Computed values

[r2SCAN+rVV10] PtSe₂F (P1̄): energy above the convex hull = 115 meV per atom, cohesive energy = 3.86 eV atom⁻¹, theoretical density = 8.14 g cm⁻³, formation enthalpy with spin-orbit coupling = -0.745 eV atom⁻¹
[hybrid DFT (HSE06)] θ-alumina (C2/m), vacancy–Si defect pair (V_{Al}–Si_{Al}) (remark: the host may rearrange around Si_Al–v_Al(+1); the host may rearrange around Si_Al–v_Al(0)): (0/+) defect level above the top of the valence band = 0.63 eV, (0/+) defect level below the bottom of the conduction band = 5.94 eV
[r2SCAN with HSE06 band edges] BaAs2O6 (C2/c), Si on As's site, site 4e at 0 0.53 0.25 (remark: further charges may be stable): unpaired-spin count for q = 0 = 1, unpaired-spin count for q = -1 = 0.00
[hybrid DFT (HSE06)] alpha-niobium dioxide (I4₁/a), O vacancy (V_{O}), frac. coords [0.12, 0.01, 0.26], Wyckoff symbol 16f (remark: further charges may be stable; The perfect crystal gains by a distortion that a defect or a carrier set off in another calculation, so it is probably unstable at 0 K, and these numbers are for the undistorted form): (+/2+) defect level above the top of the valence band = 0.48 eV, (+/2+) defect level below the bottom of the conduction band = 1.01 eV, (0/+) defect level above the top of the valence band = 0.81 eV, (0/+) defect level below the bottom of the conduction band = 0.68 eV, (-/0) defect level above the top of the valence band = 1.31 eV, (-/0) defect level below the bottom of the conduction band = 0.18 eV
[r2SCAN+rVV10 with HSE06 band edges] AgAlTe2 (I-42d), Te vacancy: E_ZPL (hole capture, initial charge -1) = 1.08 eV, relaxation energy for hole capture in charge state -1 = 0.24 eV, mean phonon energy E_ph for capture of a hole by the -1 charge state = 19 meV, classical energy barrier for hole capture by multiphonon emission at charge -1 = 0.74 eV, photoluminescence peak energy for radiative recombination of a valence-band hole with the defect in charge state -1 = 0.84 eV, full width at half maximum of the emission band at 300 K for hole capture at charge -1 = 0.27 eV
[PBE0] beta-silicon nitride (P6₃/m), Zr-on-Si substitution (Zr_{Si}): (-/0) defect level above the top of the valence band = 4.87 eV
[r2SCAN with HSE06 band edges] LaRhO3 (Pnma), C on O's site, site 4c at 0.48 0.25 0.6 (remark: further charges may be stable): (0/+) defect level above the top of the valence band = 1.24 eV, (0/+) defect level below the bottom of the conduction band = 0.89 eV
[DFT (r2SCAN)] Rh₀.₇₅Hf₀.₂₅Sn (P2₁3), randomly substituted solid solution: mixing enthalpy ΔH_mix = 57.5 meV per atom, alloy interaction parameter = 0.614 eV per shared site, theoretical density = 10.56 g cm⁻³, volume expansion relative to Vegard's rule = 3.2 %
[r2SCAN+rVV10] MgSn5Te6 (C2/m), (10-1) surface, ending in Te over MgSn5Te4: shift of the outer Te atoms toward the vacuum, relative to the slab midplane = -0.02 angstrom
[DFT (r2SCAN)] Gd2CCl (R-3m), (0001) surface, ending in Gd over C: WF = 3.58 eV
[DFT (r2SCAN)] Lu3CuO6 (P-1), (012) surface, ending in O over O and LuO: lowest empty surface level below the bottom of the conduction band = 0.41 eV, azimuthally averaged tensile surface stress = 2.8 N/m
[DFT (r2SCAN)] rock-salt scandium phosphide(111) surface, a half-occupied layer of P termination above Sc: WF = 5.61 eV
[r2SCAN with HSE06 band edges] La(CN2)F (Cmcm), N vacancy: E_ZPL (hole capture, initial charge 0) = 3.31 eV, relaxation energy for hole capture in charge state 0 = 0.98 eV, mean phonon energy E_ph for capture of a hole by the 0 charge state = 117 meV, classical energy barrier for hole capture by multiphonon emission at charge 0 = 1.38 eV, photoluminescence peak energy for radiative recombination of a valence-band hole with the defect in charge state 0 = 2.33 eV, full width at half maximum of the emission band at 300 K for hole capture at charge 0 = 0.81 eV
[r2SCAN+rVV10 with HSE06 band edges] Ga2TeSe4 (I4/m), Se vacancy, in the growth that favours it most: ΔH_f (E_F = E_VBM + E_g/2) = 1.41 eV
[DFT (r2SCAN)] La3AgSnS7 (P63), neutral La vacancy, La-rich: unrelaxed defect formation energy = 10.61 eV
[hybrid DFT (HSE06)] ordered SrZr₀.₂₅Ti₀.₇₅O₃(001) surface (P4/mmm), TiO₂ termination above SrO and ZrO₂, from the bulk band edges: VBM depth below vacuum = 6.98 eV
[DD-RSH-CAM] K₂AgAs₃Se₆ (P2₁/c), As antisite on the Ag site (As_{Ag}) (remark: further charges may be stable): (0/2+) defect level above the top of the valence band = 1.05 eV, (0/2+) defect level below the bottom of the conduction band = 1.51 eV
[DFT (r2SCAN)] hexagonal tungsten trioxide (P6/mmm): calculated energy gap = 0.97 eV; vs lab value: WO3 (hexagonal, P6/mmm): band gap = 2.74 eV (nanostructure, UV-vis diffuse reflectance)
[hybrid DFT (HSE06)] Zn(TFSI)2(001) surface (P2₁/c), F (out of NOF) termination above F, CF, NO (out of NOF), S, OF, S, O, C, O, ZnF₄, O, C, O, S, OF, S and NOF, from the bulk band edges: VBM depth below vacuum = 8.96 eV
[DFT (r2SCAN)] CuZn2GaS4 (I-42m), (001) surface, ending in half a plane of Zn over 2 S, from the bulk band edges: E_vac − E_CBM = 3.29 eV
[DFT (r2SCAN)] La₂O(CN₂)₂(201̄) surface (C2/c), La termination above N: surface energy σ = 0.73 J/m²
[r2SCAN with HSE06 band edges] pyrite-type RuS2 (Pa-3), Br on S's site, in the growth that favours it most (remark: further charges may be stable): ΔH_f (E_F = E_VBM + E_g/2) = 1.51 eV
[DFT (r2SCAN)] TaW(110) surface (Cmmm), Ta termination above W: WF = 3.83 eV
[r2SCAN with HSE06 band edges] Ag2BeSnS4 (I-4), Li on Be's site: unpaired-spin count for q = +1 = 0.00, unpaired-spin count for q = 0 = 1, unpaired-spin count for q = -1 = 0.00
[DFT (r2SCAN)] ordered Ti₂Ga₂.₅Al₀.₅ (P4/m), neutral Ga vacancy (V_{Ga}), 1a site (0, 0, 0), Ga-rich conditions: formation energy = 1.32 eV
[r2SCAN+rVV10 with HSE06 band edges] Cs2NaErCl6 (Fm-3m), Er on Na's site: full width at half maximum of the emission band at 300 K for hole capture at charge +1 = 0.46 eV
[r2SCAN+U] SrCaCo(PO4)2 (P-1), (010) surface, ending in O over O (out of PO), half a plane of O, P (out of PO) and Co: shift of the outer O atoms toward the vacuum, relative to the slab midplane = -0.51 angstrom
[hybrid DFT (HSE06)] AgCd2InS4 (I-42m), S vacancy: (0/2+) defect level above the top of the valence band = 0.80 eV, (0/2+) defect level below the bottom of the conduction band = 0.96 eV
[DFT (r2SCAN)] La2AgSi2 (C2/m), (20-1) surface, ending in Si over La: WF = 2.48 eV
[r2SCAN+rVV10] GeNTe(023) surface (C2/m), a half-occupied layer of Te termination above Ge, Ge, 2 Te and Ge, from the bulk band edges: VBM depth below vacuum = 4.30 eV
[DFT (r2SCAN)] Ag₂MgSnS₄ (I4̄), electron trapped by its own lattice distortion (remark: no self-trapped carrier was found): self-trapping energy E_ST = 0.00 eV
[DFT (r2SCAN)] Ni3Pd7 (C2/m), (010) surface, ending in Ni3Pd7 over Ni3Pd7: WF = 4.84 eV